First-principles data

When unstrained Bi (R-3m) is measured, the volume is 35.38 Å³/atom (diffraction). Within DFT-PBEsol, rhombohedral Bi [R-3m] (-1% biaxial strain in the (10-10) plane) is found to have an atomic volume of 33.9 Å3/atom.